Calculated properties

At the DFT (r2SCAN) level, GdPd2Ga (Pnma) shows a total magnetic moment per atom of 1.83 Bohr magnetons per atom.

At the DFT (r2SCAN) level, HfZrFeSi2 (C2/m) shows a total magnetic moment per atom of 0.00 Bohr magnetons per atom.

At the DFT (r2SCAN) level, BaMnNiAs2 (I-4m2) shows a total magnetic moment per atom of 0.60 Bohr magnetons per atom.

According to r2SCAN+rVV10, CeHBr2 (No. 194) has a total magnetic moment per atom of 0.00 Bohr magnetons per atom.

At the DFT (r2SCAN) level, Bi2ReO6 (No. 41) shows a total magnetic moment per atom of 0.06 Bohr magnetons per atom.

At the DFT (r2SCAN) level, MnIr7 (No. 225) shows a total magnetic moment per atom of 0.00 Bohr magnetons per atom.

According to DFT (r2SCAN), CaCu3Ga2Nb2O12 (No. 201) has a total magnetic moment per atom of 0.00 Bohr magnetons per atom.

At the DFT (r2SCAN) level, Gd3AgSiS7 (No. 173) shows a total magnetic moment per atom of 0.58 Bohr magnetons per atom.

According to r2SCAN+rVV10, KCeHgCl6 (No. 163) has a total magnetic moment per atom of 0.00 Bohr magnetons per atom.

According to DFT (r2SCAN), Sc7PS5 (No. 63) has a total magnetic moment per atom of 0.06 Bohr magnetons per atom.

According to DFT (r2SCAN), Sc6CuAl3 (No. 11) has a total magnetic moment per atom of 0.11 Bohr magnetons per atom.

According to r2SCAN+U, YCuF5 (C2/c) has a total magnetic moment per atom of 0.00 Bohr magnetons per atom.

At the DFT (r2SCAN) level, YZrCo8B2 (No. 65) shows a total magnetic moment per atom of 0.00 Bohr magnetons per atom.

At the r2SCAN+U level, cubic perovskite SrFeO3 (Pm-3m) shows a total magnetic moment per atom of 0.80 Bohr magnetons per atom. As measured, it has a saturation moment per atom of 0.7 μB (in a saturating field, 4 K, pulsed-field magnetization along [111]).

At the DFT (r2SCAN) level, YMn4Si2 (No. 136) shows a total magnetic moment per atom of 0.00 Bohr magnetons per atom.

According to DFT (r2SCAN), Cr3NiP4 (No. 6) has a total magnetic moment per atom of 0.00 Bohr magnetons per atom.

According to DFT (r2SCAN), Ir3Cu2 (R-3m) has a total magnetic moment per atom of 0.00 Bohr magnetons per atom.

At the DFT (r2SCAN) level, CeSF (cerium fluorosulfide) (No. 129) shows a total magnetic moment per atom of 0.33 Bohr magnetons per atom.

At the DFT (r2SCAN) level, Fe3Rh3Ir2 (No. 47) shows a total magnetic moment per atom of 0.00 Bohr magnetons per atom.

At the DFT (r2SCAN) level, FeRh4Ga3 (No. 123) shows a total magnetic moment per atom of 0.00 Bohr magnetons per atom.

At the r2SCAN+rVV10 level, Tl4Y3PaTe8 (No. 166) shows a total magnetic moment per atom of 0.00 Bohr magnetons per atom.

According to DFT (r2SCAN), Fe3Al4 (I4/mmm) has a total magnetic moment per atom of 0.60 Bohr magnetons per atom.

At the DFT (r2SCAN) level, Sr2CaCu4O8 (Cmmm) shows a total magnetic moment per atom of 0.00 Bohr magnetons per atom.

According to DFT (r2SCAN), Co2NbIn (P4/mmm) has a total magnetic moment per atom of 0.00 Bohr magnetons per atom.